Calculated properties

1. ordered LaP₀.₂Sb₀.₈ [I4/mmm], (001) surface plane, 15.9 Å film: r²SCAN work function 3.78 eV
2. Ir2Ni [Immm], (110) surface, 13.0 Å film: PBEsol work function 5.53 eV
3. MgZrAg [P4/nmm], (100) surface plane, 11.5 Å film: r²SCAN+SOC work function 3.45 eV
4. Rh₅Ge₂Si [Pbam], (100) surface plane, 13.4 Å film: rev-vdW-DF2 work function 4.78 eV
5. Ca₂Pd₆Ga [C2/m], (001) surface plane, 5.9 Å film: LDA (remark: doubtful) work function 5.26 eV
6. ScTa₂Ga₄, (101) surface slab, about 13 Å thick (on the ordered crystal's own axes): LDA work function 4.64 eV
7. Zr₃Ga₃Al, (100) surface slab, about 10 Å thick (on the ordered crystal's own axes), with Cd for the outermost Al: LDA work function 4.12 eV
8. La3Pd, (100) film, about 7 Å thick: HSE12s work function 2.89 eV
9. Ta4Mo [I4/m], (100) surface, 10.9 Å film: r²SCAN work function 4.01 eV
10. Y₂IrNi [P2₁/m], (010) surface plane, 4.1 Å film: vdW-DF work function 2.62 eV
11. AmP [Fm-3m], (110) surface plane, 6.0 Å film: HSEsol work function 3.39 eV
12. Sc3SnO [P4/mbm], (101) surface, 12.7 Å film: HSE06 work function 2.93 eV
13. Sc₂Pt₅Zn [Pbam], (100) surface plane, 13.9 Å film: r²SCAN+SOC work function 4.02 eV
14. Pt3Pd2, (110) film, about 8 Å thick ({100} on the underlying cubic axes), with Ni for the outermost Pd: PBEsol work function 5.47 eV
15. ScNiSn [P-62m], (10-10) surface plane, 6.2 Å film: r²SCAN+rVV10 work function 3.80 eV
16. NaCl-type InSe, (001) surface plane, 14.5 Å film: HSE06 work function 4.24 eV [expt.: InSe (R3m): work function = 4.5 eV ((001) face, XPS secondary-electron cutoff)]
17. HfTa₂Te₆ [C2/m], 2D sheet, 1 layer: r²SCAN+D3(BJ) work function 4.67 eV
18. TaFeTe2 [P3m1], sheet, 3 layers: r²SCAN+rVV10 work function 4.40 eV
19. TiTa2Ge6, (001) film, about 14 Å thick ({0001} on the underlying hexagonal axes), with Nb for the outermost Ta: r²SCAN work function 4.17 eV
20. Zr₂RuGa₃ [P6₃/mmc], (10-10) surface plane, 13.5 Å film: r²SCAN+SOC work function 3.66 eV
21. MoRu₄Co [P-6m2], (11-20) surface plane, 5.4 Å film: r²SCAN work function 4.44 eV
22. MoPt3 [Pmmm], (110) surface, 9.0 Å film: HSEsol work function 5.52 eV
23. YRhNiB₂C [I-4m2], (100) surface plane, 7.2 Å film: LDA work function 4.46 eV
24. WRhNi₆ [I4/mmm], (100) surface plane, 7.3 Å film: LDA (remark: doubtful) work function 4.93 eV